First-principles data

Crystal  Symmetry  System  expt.  Functional  Remark  Result
Co$_{3}$Pt$_{3}$Al$_{2}$  Fmmm, #69  (001)-layered antiferromagnetic order  -  r²SCAN  -  V/N 13.3 A^3/atom
zinc telluride (ZnTe)  P6$_{3}$mc, #186  +0.5% uniaxial strain parallel to [0001]  unstrained ZnTe (F-43m): volume = 28.08 Å³/atom (diffraction)  Stillinger-Weber (force field)  -  V/N 28.4 A^3/atom
Al$_{5}$GaP$_{6}$  P31m, #157  with the lattice vectors of Al$_{5}$GaAs$_{6}$  -  PBE0@PBE  -  theoretical min. direct gap 3.095 eV
W2Se3S  -  sheet, +3% uniaxial strain along a shortest lattice vector  -  HSE06@PBE  -  ionisation energy 5.41 eV
Sn$_{4}$Se$_{3}$STe$_{4}$  -  free-standing 2D crystal, both in-plane lattice constants changed by +1%  -  GGA-PBE  doubtful  vacuum work function 5.57 eV
gallium(III) nitride (GaN)  -  +1% uniaxial strain parallel to [11$\bar{2}$0]  -  vdW-DF-cx  -  strain energy E$_{s}$ 1.002 meV atom⁻¹; uniaxial stress (+ tensile, − compressive) 2.630 GPa
NbWS$_{4}$  Cm, #8  -  -  PBE+D3(BJ)  -  unit-cell edge length a 11.91 Å; length of lattice vector b 3.231 Å; cell parameter along the c axis 5.611 Å; D$_{calc}$ 6.307 g/cm³; ⟨d$_{NN}$⟩ 2.417 Å; lattice parameter β (conventional cell) 99.05 deg
Cs2MnS2  Ibam  +0.75% uniaxial strain along [001]  -  WC  -  maximum atom-resolved spin moment 4.287 μB